{"compound": "trigonal RbLiGeF6", "space_group": "P312, trigonal", "method": "r²SCANh", "average volume per atom [Å^3/atom]": 15}
{"compound": "orthorhombic Mg3MnO4", "space_group": "Cmmm, orthorhombic", "method": "MACE-MPA-0 (machine-learned potential)", "remark": "not the ground state", "average volume per atom [Å^3/atom]": 10}
{"compound": "trigonal WCrSi4C6", "space_group": "P3m1, trigonal", "system": "+2.4% biaxial strain parallel to (0001)", "method": "r²SCAN+SOC", "net spin moment [μB/atom]": 0.2}
{"compound": "monoclinic Pd6Au5In", "space_group": "P2/m, monoclinic", "method": "rev-vdW-DF2", "calculated band-gap energy [eV]": 0.0}
{"compound": "Ca2Co3Ag", "space_group": "R-3m", "method": "HSEsol", "near-Fermi-level density of states (DOS, window half-width ≈ 0.2 eV) [states/eV per atom]": 0.221, "spin polarization around the Fermi energy [%]": 29.93, "maximum spin magnetic moment on a single atom [μ_B]": 1.909}
{"compound": "monoclinic Fe3In4", "space_group": "C2/m, monoclinic", "system": "pressure: 16 GPa", "method": "GGA-PBEsol", "lattice parameter along the a axis [Å]": 10.76, "cell parameter along the b axis [Å]": 4.122, "c-axis lattice parameter [Å]": 5.384, "calculated density [g/cc]": 9.494, "mean nearest-neighbor separation [Å]": 2.436, "shortest In nearest-neighbour distance [Å]": 2.510}
{"compound": "monoclinic MgAg5", "space_group": "C2/m, monoclinic", "method": "TM", "near-Fermi-level density of states (DOS, window half-width ≈ 0.2 eV) [states/eV per atom]": 0.272}
{"compound": "orthorhombic Pb2CdSnTe4", "space_group": "Imma, orthorhombic", "system": "Imma atomic arrangement with 62% mixed pairs", "method": "r2SCAN meta-GGA", "calculated density [g/cc]": 7.386, "mean nearest-neighbor separation [Å]": 3.145, "lattice parameter along the a axis [Å]": 9.031, "cell parameter along the b axis [Å]": 12.76, "c-axis lattice parameter [Å]": 9.020}
{"compound": "orthorhombic MnB4", "space_group": "Immm, orthorhombic", "system": "+1.2% biaxial strain parallel to (100)", "method": "GGA-PBEsol", "average volume per atom [Å^3/atom]": 7, "experiment": "unstrained MnB4 (C2/m): volume 7.33 Å³/atom (diffraction)"}
{"compound": "rhombohedral La2PdAuO6", "space_group": "R-3, rhombohedral", "method": "vdW-DF-C09", "calculated band-gap energy [eV]": 0.0}
{"compound": "KAgPtF6", "space_group": "P312", "method": "GGA-PBEsol", "optical absorption threshold at 10 per micron [eV]": 2.118, "reflectance (589 nm) [%]": 14.61, "n at 589 nm": 2.132, "absorption index k at 589 nm": 0.420, "n at 193 nm": 2.317, "absorption index k at 193 nm": 0.075}
{"compound": "trigonal Al2B2N3As", "space_group": "P3m1, trigonal", "method": "HSE06 hybrid DFT", "near-Fermi-level density of states (DOS, window half-width ≈ 0.2 eV) [states/eV per atom]": 0.095}